[HSE] Na3BS3 [C2/c], Cl_S (site 2 of 2), 1 in every 12 substituted: a = 12.10 angstrom, cell length b = 6.669 angstrom, c = 8.540 angstrom, average distance from the dopant atom to the nearest neighboring atom = 2.754 angstrom, lattice volume change on a per-atom basis = 2.224 %
[N12-SX] BaBi2O6(11-20) [P-31m], 5.6 Å thick film: theoretical minimum direct band gap = 2.967 eV; vs lab value: bulk BaBi2O6 (P-31m): band gap 2.6 eV (powder, 295 K, diffuse reflectance)
[rev-vdW-DF2] SnGe4 [I41/a], Ga substituting for Sn, 1 in 6: N(E) within ~0.4 eV of EF = 0.149 states/eV per atom
[HSE] HfTiMo2N2 [Pm]: N(E) within ~0.4 eV of EF = 0.344 states/eV per atom
[SG4] linzhiite (FeSi2), (101) surface, 11.9 Å thick film: N(E) within ~0.2 eV of EF = 0.369 states/eV per atom
[HSE] KBrF4 [I4/mcm], Cs_K, 1 in every 4 substituted: theoretical largest energy gap near the Fermi level = 5.305 eV, theoretical energy gap between occupied and unoccupied states = 5.305 eV
[GGA-PBEsol] Mg2HfIn [P4/mmm], Ge_In, 1 in every 8 substituted: substitution energy = -0.42 eV
[BEEF-vdW] Rb2NaMgF6 [I4/mmm], Ba_Rb, 1 in every 6 substituted (remark: doubtful: it includes the strain energy of another functional's geometry): substitution energy = -6.27 eV
[GGA-PBEsol] Co2Pt3Ni4(100) [C2/m], 10.4 Å thick film: surface energy = 2.79 J m⁻²
[HSEsol] SiTe [C2]: theoretical bandgap = 0.77 eV; vs lab value: SiTe (amorphous): optical gap 1.24 eV (mobility edge to mobility edge transition, pump-probe reflectivity)
[GGA-PBEsol] Ba2SrPd [Immm]: N(E) within ~0.2 eV of EF = 0.621 states/eV per atom, G_VRH = 9.29 GPa, polycrystalline Young's modulus (Hill) = 22.83 GPa, isotropic Poisson ratio (VRH) = 0.228, aggregate compressional wave velocity VP = 2.481 km s⁻¹, transverse sound velocity vt of the polycrystalline aggregate = 1.472 km s⁻¹
[rev-vdW-DF2] AA-stacked graphite (C), neutral V_C, simulation box of 72 atoms (remark: doubtful): total magnetization of the cell = 0.109 Bohr magnetons, max. atomic spin moment ms = 0.024 Bohr magnetons
[DD-RSH-CAM] FrAsSe3 [P2_1], neutral Se_As, simulation box of 30 atoms (remark: doubtful): theoretical largest energy gap near the Fermi level = 1.457 eV
[MS-PBEl] Ba5Bi2P [P-1], neutral Bi_P, simulation box of 32 atoms: N(E) within ~0.4 eV of EF = 0.552 states/eV per atom
[WC] KHgSe(001) [C2/m], 7.2 Å thick film (remark: doubtful: it includes the strain energy of another functional's geometry): surface energy = 0.15 J m⁻²
[GGA-PBEsol] Cs3RbPd2H8 [P-4]: bulk modulus B0 = 13 GPa